Calculated properties

Within PBE0@PBE, 1T-SnSSe (at 1 GPa) is found to have a calculated energy band gap of 1.98 eV. Measurements on SnSSe (alloy, P-3m1) find a band gap of 1.59 eV (nanostructure, diffuse reflectance).
ZrTiO4 in Pc was studied in GW (G₀W₀@PBE), where its calculated energy band gap equals 4.68 eV. When ZrTiO4 (alloy, Pbcn) is measured, the band gap is 3.65 eV (diffuse reflectance at room temperature).
boron subphosphide in R3̄m, #166 was studied in PBE, where its calculated energy band gap equals 2.48 eV. When B6P (R-3m) is measured, the band gap is 3.3 eV (300 K, indirect).
LiAgO2 in C2/m (at 10 GPa) was studied in PBE, where its calculated energy band gap equals 0.45 eV.
Sr₃PbO in Pm3̄m, #221 (on the lattice of Ba3PbO) was studied in LDA, where its calculated energy band gap equals 0.00 eV.
Within PBEsol, InScZnO₄ in R3m, #160 (+1.5% uniaxial strain along [1-100]) is found to have a calculated energy band gap of 1.73 eV.
W₂MoGeSi₅ in Cm, #8 was studied in optB88-vdW, where its calculated energy band gap equals 0.00 eV.
Within r2SCAN, MoCrSi₂ in P2₁, #4 (-2.4% biaxial strain in the (001) plane, other dimensions held) is found to have a calculated energy band gap of 0.00 eV.
Within PBE, ZrW₄Ti₃Si₈ in Pm, #6 (-0.75% uniaxial strain along [100]) is found to have a calculated energy band gap of 0.00 eV.
CdZnSSe in Pmm2 was studied in PBEsol, where its calculated energy band gap equals 0.91 eV. In the lab, Cd0.5Zn0.5S0.5Se0.5 (wurtzite, P63mc) shows a band gap of 2.43 eV (film, 300 K, optical transmission).
InGaN₂ in P3m1, #156 was studied in LDA, where its calculated energy band gap equals 0.44 eV. Experimentally, In0.5Ga0.5N (alloy, wurtzite, P63mc) has a band gap of 1.75 eV (film, 295 K, optical absorption).
Al₆P₂As₃Sb in Cm, #8 was studied in HSE06, where its calculated energy band gap equals 1.54 eV.
Within r2SCAN, AgLiZnS₂ in I4̄m2, #119 is found to have a calculated energy band gap of 1.11 eV.
Within HSE06@PBE, AlGa2P3 in P3m1 is found to have a calculated energy band gap of 2.26 eV.
Within PBE0, TlInClBr in P4mm, #99 (+2% uniaxial strain along [001]) is found to have a calculated energy band gap of 3.16 eV.
antiperovskite Ca₃PbO in Pm3̄m, #221 (+2% uniaxial strain along [110]) was studied in r2SCAN+rVV10 (remark: doubtful: the gap is so narrow that the bands may be crossed or inverted), where its calculated energy band gap equals 0.03 eV.
thallium bismuth disulfide in R3̄m, #166 (at 0.5 GPa) was studied in r2SCAN, where its calculated energy band gap equals 0.69 eV. In the lab, TlBiS2 (R-3m) at ambient pressure shows a band gap of 0.4 eV.
WZrSe₄ in P3m1, #156 (on the lattice of WPtSe4) was studied in vdW-DF-cx, where its calculated energy band gap equals 0.00 eV.
Within PBEsol, a two-dimensional crystal of Si₃C₅ (-1.6% biaxial strain in its plane) is found to have a calculated energy band gap of 0.27 eV.
Within PBE, Pb₂CdSn₃Te₆ in P4/mmm, #123 (-0.5% uniaxial strain along [110]) is found to have a calculated energy band gap of 0.00 eV.
In₂GaN₃ in Imm2, #44 was studied in HSE06, where its calculated energy band gap equals 1.08 eV.
Within PBEsol, YScGaN₃ in Imm2, #44 (at 5 GPa) is found to have a calculated energy band gap of 0.83 eV.
Within optB86b-vdW, W4S3Se5 in P3m1 (-2% biaxial strain in the (0001) plane) is found to have a calculated energy band gap of 0.77 eV.
3C-gallium monophosphide (+2% uniaxial strain along [110], other dimensions held) was studied in GW (G₀W₀@PBE), where its calculated energy band gap equals 1.97 eV. Experimentally, unstrained GaP (F-43m) has a band gap of 2.27 eV.